NaAlSiTeSe2S in P1; r²SCAN+rVV10; volume 27.2 Å³ per atom
Li2CdGeO4 in I-42m; DD-r²SCANH with spin-orbit coupling; calculated band gap 5.40 eV
KCoO2 in P4/nmm; r²SCAN, for its lowest face; surface energy 0.22 J/m²; ionisation energy of the face 2.92 eV
Au4AlS4 in I-42m; DFT (r2SCAN); bulk modulus 25 GPa
LaCuAl3(110) in I4mm; DFT (r2SCAN); surface energy 1.39 J/m²
La2Pt(013) in Pnma; DFT (r2SCAN); surface energy 0.71 J/m²
TlCl2 in I41/a; r²SCAN+rVV10; formation energy -1.04 eV per atom
Pb5Bi4Te5(010) in Imm2; r²SCAN+rVV10; surface energy 0.34 J/m²
AlWO4 in C2/m; hybrid DFT (HSE06); volume 9.8 Å³ per atom [experimental value: volume 9.78 Å³/atom (diffraction)]
SrY4Si3O13(0001) in P-6; DFT (r2SCAN); surface energy 0.98 J/m²
Ag2ZnSiO4(10-1) in Pc; DFT (r2SCAN) (remark: may be polar); surface energy 0.83 J/m²
LaLu(BO3)2 in R-3; DFT (r2SCAN); bulk modulus 138 GPa
Li2CaMgAl2N4 in P21/c; DD-r²SCANH; calculated band gap 4.85 eV
perovskite LaRhO3; DFT (r2SCAN); net magnetic moment 0.00 μB per atom
FeZr6Br12(10-11) in R-3; RPBE (remark: relaxed again to a c axis 12% longer than its try's); adsorption energy of H2O by RPBE -0.51 eV
La4Y2Cu3P3O6 in Cmcm; DFT (r2SCAN); bulk modulus 115 GPa
BaTi15C12O6 in P63/mcm; DFT (r2SCAN); net magnetic moment 0.00 μB per atom
InGaSe3 in P31c; r²SCAN+rVV10; formation energy -0.66 eV per atom
Zn15Hf16OsO48 in R3; DFT (r2SCAN); volume 11.6 Å³ per atom
Rb2PbTe2 in Ibam; DFT (r2SCAN); formation energy -0.93 eV per atom
Cu2BeSnSe4 in I-4; hybrid DFT (HSE06); net magnetic moment 0.00 μB per atom
KCa2Zn2C6Cl in P3m1; r²SCAN+rVV10; formation energy -0.48 eV per atom
RbAu(OH)4 in Amm2; DFT (r2SCAN); shear modulus 11 GPa; Young's modulus 29 GPa
CdGa32Al3N36 in P3m1; DFT (r2SCAN); energy above competing phases 39 meV/atom; states at Fermi level 0.06 per eV per atom